r2SCAN run on Al4P3As (Amm2, No. 38) finished: calculated smallest direct gap = 1.758 eV
PBEsol run on Ta3CN2 (Imm2, No. 44), ordered Imm2 structure with 50% unlike-atom pairs finished: lattice constant a = 2.961 Å, lattice constant b = 5.722 Å, lattice constant c = 15.37 Å, density = 14.87 g/cm³, mean distance to the nearest neighbour = 2.215 Å
GLLB-SC run on Mg6S4TeSe (R3, No. 146) finished: calculated smallest direct gap = 5.139 eV
r2SCAN run on Lu4Y2O9 (R3, No. 146), with the lattice vectors of La4Y2O9 finished: calculated smallest direct gap = 3.858 eV
PBEsol run on AgLi3Se2 (R-3m, No. 166) finished: mean electron mass = 0.43 electron masses
PBE run on L10 TiGa (P4/mmm, No. 123), uniaxial [001] strain of +1.2% (remark: without LO-TO splitting) finished: top optical phonon = 253 cm⁻¹
r2SCAN run on rock-salt strontium selenide, at 8 GPa finished: lattice constant a = 6.004 Å, density = 5.113 g/cm³, mean distance to the nearest neighbour = 3.002 Å, shortest distance from Sr to its first shell of neighbours = 3.002 Å, longest distance from Sr to its first shell of neighbours = 3.002 Å, change in volume = -12.52 % [expt.: SrSe (Fm-3m) at ambient pressure: density = 4.54 g/cm³; SrSe (NaCl type, Fm-3m) at ambient pressure: a = 6.24 Å]
r2SCAN+D4 run on H2CdO2 (P-3m1) finished: volume = 9.8 Å³ per atom [expt.: H2CdO2 (Cm): volume = 9.85 Å³/atom (diffraction)]